Formula; Symmetry; Case; Method; Remark; Result; measured
LuWN3; P21/m; -; DFT-LDA; -; mean atomic volume 14.1 A^3/atom; -
AlLuO3; P-6m2; -; DFT (PBEsol); -; heat of formation -2.95 eV/atom; -
Li2YSbTeSe3; Pm; -; r2SCAN meta-GGA; -; "theoretical density 4.916 g/cm³; average nearest-neighbor distance 2.772 Å; unit cell dimension a 7.053 Å; b lattice parameter 4.126 Å; lattice parameter c 7.238 Å; angle β between the conventional lattice vectors a and c 109.2 deg"; -
chromium gallium carbide; C2/m; -; MACE-MPA-0 (machine-learned potential); -; maximum zone-centre vibrational frequency of the computational cell 604.6 cm⁻¹; -
MgScCuZn; F-43m; -; SCAN; -; "density of states within about 0.2 eV of the Fermi energy 0.505 states/eV per atom; Fermi-surface average of v_F 5.774 10⁵ m/s"; -
CuSiBiS; R3m; -; AFQMC; -; atomisation energy per atom 3.621 eV/atom; -
TiCrN2; P4/mmm; -; MACE-MPA-0 (machine-learned potential); doubtful: the cell and its end members may not have kept one structure; formation energy referenced to the Fm-3m phases of TiN and CrN 5.821 meV per atom; -
IrIn6; P4/mmm; -; DFT (PBEsol); -; incompressibility 64 GPa; -
LaCuZnGa2; I-4m2; -; DFT (PBEsol); -; "ρλ figure of merit for basal-plane transport 13.95 10⁻¹⁶ Ω m²; bulk resistivity × MFP, c direction 11.00 10⁻¹⁶ Ω m²; isotropic Poisson ratio (VRH) 0.277; longitudinal sound speed in the polycrystalline material 4.561 km s⁻¹; transverse elastic wave velocity in the polycrystal 2.533 km s⁻¹; elastic Debye temperature θ_D 318.1 K"; -
NbSiSb; P4/nmm; -; PBEsol+DMFT; -; "highest long-lived on-site d-electron moment in the paramagnetic (PM) phase 0.099 Bohr magnetons; maximum short-time (τ = 0) d-shell moment 1.715 Bohr magnetons; QP mass enhancement 1.065"; -
SrZn2GeSi; Fmm2; -; SOGGA; -; computed E_gap 0.00 eV; -
AgCuZn2; Pmmn; on the lattice of PdCuZn2; r²SCAN+SOC; -; density of states within about 0.4 eV of the Fermi energy 0.248 states/eV per atom; -
rock-salt tantalum carbide; Fm-3m; +3% [110] uniaxial strain; r2SCAN meta-GGA; -; "density of states within about 0.2 eV of the Fermi energy 0.305 states/eV per atom; Fermi-surface average of v_F 9.749 10⁵ m/s; directionally averaged bare plasma frequency 8.334 eV; orientation-averaged ρλ product 7.103 10⁻¹⁶ Ω m²; uniaxial stress (tension positive) 13.79 GPa"; unstrained TaC (Fm-3m): plasma energy 7.9 eV (fit to optical phase data)
Ti3SeS5; R3; -; rev-vdW-DF2; -; density of states within about 0.2 eV of the Fermi energy 0.185 states/eV per atom; -
Ca3ZnO4; Cmmm; -2.4% strain along the [001] axis, no transverse cell relaxation; DD-RSH-CAM; -; computed minimum vertical band gap 6.353 eV; -
zirconium germanate; I4_1/amd; -; r2SCAN meta-GGA; -; computed minimum vertical band gap 5.121 eV; -
LaGe2TaO8; I-4m2; -; r2SCAN meta-GGA; -; m_e* 2.20 m₀; -
La3Tl3S3Te2Se; Cm; -; DFT (PBEsol); -; "m_h* (harmonic average over directions) 0.409 m₀; G_VRH 17.42 GPa; isotropic Young's modulus in the Voigt–Reuss–Hill (VRH) scheme 44.92 GPa; maximum zone-centre vibrational frequency of the computational cell 223.3 cm⁻¹; formation energy referenced to the R3m phases of LaTlSSe and LaTlSTe 2.525 meV per atom; isotropic Poisson ratio (VRH) 0.289"; -
FeInF6; R-3; -; HSE06 hybrid DFT; not the ground state; wavenumber of the lowest-lying optical phonon at the Brillouin zone centre (negative if imaginary) 76.27 cm⁻¹; -
Ti6Ga2C; P4/mmm; -1% [001] uniaxial strain; DFT-LDA; -; "density of states within about 0.2 eV of the Fermi energy 1.048 states/eV per atom; strain energy 0.764 meV per atom; uniaxial stress (tension positive) -1.457 GPa"; -
Rb2AuF; R-3m; -; TPSS; -; heat of formation -1.31 eV/atom; -
ordered Hg0.4Zn0.6S0.6Se0.4; R3m; -; Stillinger-Weber (force field); -; "G_VRH 25.58 GPa; isotropic Young's modulus in the Voigt–Reuss–Hill (VRH) scheme 68.91 GPa; elastic constant C11 112.2 GPa; elastic constant C12 57.29 GPa; elastic constant C13 55.09 GPa; elastic constant C33 115.6 GPa"; -
ordered Ga0.5Al0.5P0.25As0.75; P3m1; -; PBE0; -; computed E_gap 2.49 eV; -
europium digermanide; I4/mmm; -; r2SCAN meta-GGA; without LO-TO splitting; highest optical phonon frequency at Γ 258 cm⁻¹; -